{"formula": "nickel monoaluminide", "sg": "No. 129", "xc": "GGA-PBEsol", "crystal density [g/cc]": 5.782, "average nearest-neighbor distance [angstrom]": 2.404, "lattice parameter a [angstrom]": 3.079, "cell parameter along the c axis [angstrom]": 5.191, "average Al-site bond length (12 nearest neighbors) [angstrom]": 2.662, "expt.": "NiAl (Pm-3m): density 5.86 g/cm³"}
{"formula": "V2SSe3", "sg": "No. 164", "xc": "PBE+D3(BJ)", "crystal density [g/cc]": 5.537, "average nearest-neighbor distance [angstrom]": 2.431, "lattice parameter a [angstrom]": 3.251, "cell parameter along the c axis [angstrom]": 24.30, "average V-site bond length (6 nearest neighbors) [angstrom]": 2.444}
{"formula": "In4SeS", "sg": "P3m1", "xc": "rev-vdW-DF2", "crystal density [g/cc]": 5.968, "average nearest-neighbor distance [angstrom]": 2.878, "lattice parameter a [angstrom]": 3.990, "cell parameter along the c axis [angstrom]": 23.02, "mean first-shell distance at the In site [angstrom]": 3.037}
{"formula": "BiTaS4", "sg": "No. 10", "xc": "PBE+D3(BJ)", "crystal density [g/cc]": 6.352, "average nearest-neighbor distance [angstrom]": 2.506, "lattice parameter a [angstrom]": 5.585, "b lattice parameter [angstrom]": 3.618, "cell parameter along the c axis [angstrom]": 6.709, "lattice parameter β (conventional cell) [deg]": 92.44}
{"formula": "K2PbZnAs2", "sg": "No. 187", "xc": "GGA-PBEsol", "crystal density [g/cc]": 4.493, "average nearest-neighbor distance [angstrom]": 2.966, "lattice parameter a [angstrom]": 4.626, "cell parameter along the c axis [angstrom]": 9.983, "average Pb-site bond length (3 nearest neighbors) [angstrom]": 2.671}
{"formula": "TiMoRuCo", "sg": "No. 47", "xc": "GGA-PBEsol", "crystal density [g/cc]": 9.356, "average nearest-neighbor distance [angstrom]": 2.625, "lattice parameter a [angstrom]": 3.459, "b lattice parameter [angstrom]": 3.948, "cell parameter along the c axis [angstrom]": 3.948, "average Ti-site bond length (12 nearest neighbors) [angstrom]": 2.680}
{"formula": "In6AlSb7", "sg": "No. 146", "xc": "GGA-PBE", "crystal density [g/cc]": 5.244, "average nearest-neighbor distance [angstrom]": 2.808, "lattice parameter a [angstrom]": 12.29, "cell parameter along the c axis [angstrom]": 11.38, "average In-site bond length (4 nearest neighbors) [angstrom]": 2.869}
{"formula": "Al4Se3S", "sg": "P3m1", "xc": "PBE+D3(BJ)", "crystal density [g/cc]": 3.301, "average nearest-neighbor distance [angstrom]": 2.418, "lattice parameter a [angstrom]": 3.684, "average Al-site bond length (4 nearest neighbors) [angstrom]": 2.454}
{"formula": "4H-silicon carbide", "case": "started as P63mc (form 1)", "xc": "GGA-PBEsol", "crystal density [g/cc]": 3.216, "average nearest-neighbor distance [angstrom]": 1.886, "lattice parameter a [angstrom]": 3.080, "cell parameter along the c axis [angstrom]": 10.08, "shortest Si nearest-neighbor distance [angstrom]": 1.884, "expt.": "density 3.2 g/cm³ (4H), a = 3.081, c = 10.085 Å (4H)"}
{"formula": "ScNbPt2", "sg": "No. 38", "xc": "GGA-PBEsol", "crystal density [g/cc]": 13.02, "average nearest-neighbor distance [angstrom]": 2.691, "lattice parameter a [angstrom]": 4.534, "b lattice parameter [angstrom]": 2.897, "cell parameter along the c axis [angstrom]": 10.25, "average Nb-site bond length (9 nearest neighbors) [angstrom]": 2.803}
{"formula": "Au2V3S6Te", "sg": "No. 189", "xc": "r2SCAN meta-GGA", "crystal density [g/cc]": 6.886, "average nearest-neighbor distance [angstrom]": 2.375, "lattice parameter a [angstrom]": 5.551, "cell parameter along the c axis [angstrom]": 7.833, "average Au-site bond length (2 nearest neighbors) [angstrom]": 2.443}
{"formula": "bridgmanite (magnesium metasilicate)", "sg": "No. 62", "xc": "DFT-LDA", "crystal density [g/cc]": 4.169, "average nearest-neighbor distance [angstrom]": 1.826, "lattice parameter a [angstrom]": 4.909, "b lattice parameter [angstrom]": 6.863, "cell parameter along the c axis [angstrom]": 4.748, "shortest Mg nearest-neighbor distance [angstrom]": 2.001, "expt.": "density 4.11 g/cm³ (bridgmanite), a = 4.929 Å (single crystal, single-crystal XRD, on the paper's own axes)"}
{"formula": "body-centered cubic niobium", "xc": "GGA-PBE", "crystal density [g/cc]": 8.558, "average nearest-neighbor distance [angstrom]": 2.861, "lattice parameter a [angstrom]": 3.304, "average Nb-site bond length (8 nearest neighbors) [angstrom]": 2.861, "expt.": "density 8.58 g/cm³ (298 K, from structural data), a = 3.3 Å (body-centred cubic, 300 K, X-ray diffraction)"}
{"formula": "Mg4Sb2O", "sg": "No. 139", "xc": "GGA-PBEsol", "crystal density [g/cc]": 4.430, "average nearest-neighbor distance [angstrom]": 2.384, "lattice parameter a [angstrom]": 4.311, "cell parameter along the c axis [angstrom]": 14.39, "mean first-shell distance at the Mg site [angstrom]": 2.183}
{"formula": "Sc2Ga3AlN6", "sg": "No. 10", "xc": "GGA-PBE", "crystal density [g/cc]": 5.552, "average nearest-neighbor distance [angstrom]": 2.137, "lattice parameter a [angstrom]": 5.289, "b lattice parameter [angstrom]": 3.081, "cell parameter along the c axis [angstrom]": 7.528, "lattice parameter β (conventional cell) [deg]": 90.28}
{"formula": "PbSO4", "sg": "Pmn21", "xc": "GGA-PBE", "crystal density [g/cc]": 5.307, "average nearest-neighbor distance [angstrom]": 1.664, "lattice parameter a [angstrom]": 7.436, "b lattice parameter [angstrom]": 5.049, "cell parameter along the c axis [angstrom]": 5.054, "average Pb-site bond length (6 nearest neighbors) [angstrom]": 2.647, "expt.": "PbSO4 (orthorhombic, Pnma): density 6.29 g/cm³ (298 K)"}